Calculated properties

When ZrN (Fm-3m) is measured, the work function is 3.9 eV. LDA predicts that ZrN(10-10) (space group P6_3/mmc) (t_film = 5.5 Å) has a workfunction of 3.7 eV.
As measured, CdS (P63mc) has an electron affinity of 4.5 eV. PBE gives wurtzite CdS(11-20) (t_film = 6.3 Å) a CBM depth below vacuum of 4.1 eV.
LDA predicts that TiS(11-20) (space group P-6m2) (t_film = 11.3 Å) has a workfunction of 3.9 eV.
LDA gives CsO2 (space group I4/mmm) (at a (001) biaxial strain of -2%) a near-Fermi-level density of states (DOS, window half-width ≈ 0.4 eV) of 1.398 states/eV per atom.
r²SCAN gives Cd substituting for Zn in chalcopyrite ZnGeAs2 (space group I-42d) (1 in 8) a lattice parameter a of 5.717 angstrom, a cell parameter along the c axis of 11.21 angstrom, an average bond length at the dopant site (4 nearest neighbors) of 2.589 angstrom and a relative change in volume per atom of 1.560 %.
PBE gives Lu2Pt2BiSb(11-20) (space group R3m) (t_film = 9.2 Å) a valence band maximum below the vacuum level of 3.5 eV.
PET-OMat-S+D3(BJ) (machine-learned potential) predicts that In4AlGaP3As3 (space group Cm) has a formation energy per atom of -0.2 eV atom⁻¹.
LDA gives Al replacing Si in SiC (space group I-4m2) (+0.5% biaxial strain in the (001) plane, 1/16 doping) (remark: doubtful: it includes the strain energy of another functional's geometry) an energy of substitution of 1.7 eV.
PET-OMAD-S+D3(BJ) (machine-learned potential) gives a nanosheet of AsSbSeTe2 (space group R3m) (1-layer-thick film) a formation energy per atom of 0.0 eV atom⁻¹.
LDA predicts that a thin film exposing the (110) face of InSb (ca. 9 Å thick) has a CBM depth below vacuum of 4.0 eV.
PBE+D3(BJ) predicts that a neutral H vacancy (next to 2 Cs and 4 Rb) in CsRb3H4 (space group Pm-3m) (32-atom cell, from the pure elements) (remark: doubtful: it includes the strain energy of another functional's geometry) has a defect formation enthalpy ΔHf of 1.5 eV.
SevenNet-0+D3(BJ) (machine-learned potential) gives a nanosheet of CaH4CdO4 (space group P2/m) (N = 3 layers) a cleavage energy of 0.4 J/m2.
PBEsol predicts that a neutral Nb-on-Li antisite (site 2 of 2) in Li2TaNbS6 (space group R3) (30-atom cell) has a calculated electronic gap between occupied and empty levels of 0.000 eV.
Experimentally, Cs2SnI6 (Fm-3m) has a = 11.628 Å (cubic vacancy-ordered perovskite, powder XRD). PBE predicts that vacancy-ordered double perovskite Cs2SnI6 has a lattice parameter a of 12.05 angstrom.
In the lab, bulk InN (zincblende, F-43m) shows a band gap of 0.61 eV (direct). PBE gives the (110) surface of InN (space group F-43m) (14.1 Å film) a calculated direct gap Eg,dir of 0.384 eV.
PBEsol predicts that a neutral Ge-on-Si antisite (next to 2 C) in Si4C3Ge (space group Amm2) (32-atom cell, μi = μi(pure element)) (remark: doubtful: it includes the strain energy of another functional's geometry) has a defect formation enthalpy ΔHf of 1.1 eV.